DFT (r2SCAN) predicts that TaNb2VO8 in #6 has a N(E) within ~0.4 eV of E_F of 0.384 states/eV per atom, a spin polarisation in the vicinity of the Fermi level of 42.39 % and a largest local spin magnetic moment μ_spin of 1.924 μB.

DFT (PBEsol) gives TiSnBa2O6 in #99 (sheared by +1.5% between the [001] and [100] axes) a total energy per atom referenced to zero strain of 0.947 meV per atom and a shear stress of 1.495 GPa.

DFT (r2SCAN) predicts that calcite-type titanium(III) borate has a formation enthalpy of -2.9 eV atom⁻¹.

DFT (LDA) predicts that AlB2N3 in #187 has a N(E) within ~0.4 eV of E_F of 0.096 states/eV per atom.

DFT (PBE) predicts that indium(II) telluride in #216 (remark: doubtful: it includes the strain energy of another functional's geometry) has an energy difference ΔE with respect to the I4/mcm phase of 150.4 meV per atom.

DFT (LDA) gives TiSi2O6 in #21 (ordered C222 structure with 33% unlike-atom pairs) a volume of 15 Å³ per atom.

rVV10 gives Ir3LaSi2 in #191 ((0001) in-plane biaxial strain of -1%) (remark: doubtful) a N(E) within ~0.2 eV of E_F of 0.332 states/eV per atom.

WC gives BeLiAs in #129 (uniaxial [100] strain of +2%) a hole effective mass (harmonic mean over directions) of 0.285 mₑ, a total energy per atom referenced to zero strain of 2.553 meV per atom and a uniaxial tensile stress (negative in compression) of 2.649 GPa.

DFT (PBEsol) predicts that Ga2IrMn in #123 (uniaxial [100] strain of +1%) has a N(E) within ~0.2 eV of E_F of 0.395 states/eV per atom, a Fermi velocity averaged over the Fermi surface of 5.497 10⁵ m/s, a spin polarisation in the vicinity of the Fermi level of -11.69 %, a largest local spin magnetic moment μ_spin of 2.399 μB, a total energy per atom referenced to zero strain of 0.840 meV per atom and a uniaxial tensile stress (negative in compression) of 1.915 GPa.

PBE+U gives Zr2CoCu2F14 in #12 a net magnetization of 0.2 μ_B/atom.

PET-OMat-S (machine-learned potential) gives La2ScYO6 in P4/mmm (remark: without LO-TO splitting) a top zone-centre optical mode of 737 cm-1.

hybrid DFT (HSE06) gives epsilon-iron monosilicide in #198 (8 GPa) (remark: doubtful: the step to a band edge, which was taken from another method's bands, may not hold here) a computed minimum vertical band gap of 1.399 eV. Experimentally, FeSi (cubic FeSi (B20), P213) at ambient pressure has a smallest direct gap of 0.07 eV (single crystal, 7 K, spectroscopic ellipsometry).

optB88-vdW predicts that Mo3NbN4 in Cmmm has a N(E) within ~0.2 eV of E_F of 0.611 states/eV per atom.

PBE+D3(BJ) predicts that PtNiSe2 in R3m (on the lattice of PtNiTe2) has a N(E) within ~0.2 eV of E_F of 0.659 states/eV per atom and a Fermi velocity averaged over the Fermi surface of 4.365 10⁵ m/s.

rigid-ion Morse (force field) gives SnGeSi2O8 in Pm (+2.4% uniaxial strain along [001]) a volume of 10 Å³ per atom.

PET-OMat-S (machine-learned potential) predicts that Ga5Sb3Bi2 in #160 has a C44 of 21.16 GPa.